compound & space group & case & expt. & functional & calculated smallest direct gap [eV] \\
\hline
t-Te & - & +1.5% shear strain between [1-100] and [0001] & unstrained Te (hexagonal, P3121): band gap 0.34 eV & HSE06 & 0.298 \\
WMoTe4 & P-6m2 & +1.6% uniaxial strain along [1-100], other dimensions held & - & PBE0@PBE & 1.946 \\
ordered In0.125Ga0.75Al0.125N & Pm, no. 6 & +1% biaxial strain in the (010) plane, other dimensions held & - & LDA & 1.335 \\
wurtzite GaP & P63mc & +2% biaxial strain in the (0001) plane & GaP (wurtzite, P63mc): band gap 2.13 eV (nanostructure, 4 K) & HSE06@PBE & 1.667 \\